First-principles data

[r2SCAN+rVV10] LaC9 (space group C2/m, monoclinic): mean atomic volume = 11.0 A^3/atom
[r2SCAN] Ca2U2O7 (space group Fd-3m, cubic): mean atomic volume = 15.2 A^3/atom
[r2SCAN] Al3GeTe2 (space group P3m1, trigonal): mean atomic volume = 29.3 A^3/atom
[HSE06] rhombohedral LaOF (space group R-3m): mean atomic volume = 15.9 A^3/atom [observed: volume = 15.96 Å³/atom (diffraction)]
[r2SCAN] YZn2 (space group P6/mmm): mean atomic volume = 20.0 A^3/atom
[B3LYP] Cu16Al15AsTe16S16 (space group P1, triclinic), without spin polarization: mean atomic volume = 24.0 A^3/atom
[HSEsol] Mg7Be15In2Te24 (space group P1, triclinic): mean atomic volume = 26.0 A^3/atom
[r2SCAN+rVV10] Ba2PdGeSi2 (space group Fmmm): mean atomic volume = 25.9 A^3/atom
[r2SCAN+rVV10] digallium trisulfide (space group I-4, tetragonal): mean atomic volume = 22.6 A^3/atom [observed: Ga2S3 (Cc): volume = 21.34 Å³/atom (294 K, diffraction)]
[r2SCAN+rVV10] B2ONH (space group C2/m): mean atomic volume = 9.9 A^3/atom
[r2SCAN] ordered Hf0.8Zr0.2N (space group I4/m, tetragonal): mean atomic volume = 11.7 A^3/atom
[r2SCAN] LuZr2Pt3Sn2Bi (space group Imm2, orthorhombic): mean atomic volume = 22.4 A^3/atom
[r2SCAN] CsMo3As3 (space group P6_3/m, hexagonal): mean atomic volume = 26.8 A^3/atom
[r2SCAN+rVV10] HfSi2N4 (space group P-3m1, trigonal): mean atomic volume = 10.9 A^3/atom
[r2SCAN] ScHfNb2C4 (space group P2/m, monoclinic): mean atomic volume = 11.8 A^3/atom
[r2SCAN] orthorhombic barium silicide (space group Pnma, orthorhombic): mean atomic volume = 29.4 A^3/atom [observed: volume = 29.03 Å³/atom (diffraction)]
[r2SCANh] Ag14CuIn6Ga7O28 (space group P-3, trigonal): mean atomic volume = 13.0 A^3/atom
[r2SCAN] CsLuHf2O6 (space group P-31m, trigonal): mean atomic volume = 19.9 A^3/atom
[r2SCAN+rVV10] LiAlSi2P4 (space group I-4, tetragonal): mean atomic volume = 19.0 A^3/atom
[r2SCAN] ThPt3 (space group P6_3/mmc, hexagonal): mean atomic volume = 18.8 A^3/atom
[HSE06] Mg7Zn3Ni5O15 (space group P1, triclinic): mean atomic volume = 9.3 A^3/atom
[r2SCAN] Pd5Te (space group C2/m, monoclinic): mean atomic volume = 16.2 A^3/atom
[r2SCAN+U+rVV10] Co2TiSi4O12 (space group P-1, triclinic): mean atomic volume = 11.8 A^3/atom
[r2SCAN] Fe4AlB6 (space group Cmmm): mean atomic volume = 8.4 A^3/atom
[r2SCAN+rVV10] In2BiP (space group I-42d, tetragonal): mean atomic volume = 31.0 A^3/atom
[r2SCAN] Ta2Si3As (space group Pmma, orthorhombic): mean atomic volume = 15.7 A^3/atom
[r2SCAN] Lu4Ni3Si2PI (space group P-6m2, hexagonal): mean atomic volume = 19.0 A^3/atom
[r2SCAN] tungsten monoboride (space group I4_1/amd, tetragonal): mean atomic volume = 14.6 A^3/atom
[r2SCAN] ReCo8 (space group I4/mmm, tetragonal): mean atomic volume = 11.3 A^3/atom
[r2SCAN] Ca4MgSe5 (space group I4/m, tetragonal): mean atomic volume = 25.0 A^3/atom
[r2SCAN+U] SrCo2O4 (space group P2_1/m, monoclinic): mean atomic volume = 11.1 A^3/atom
[r2SCAN] CrCoPt6 (space group Fm-3m, cubic): mean atomic volume = 14.7 A^3/atom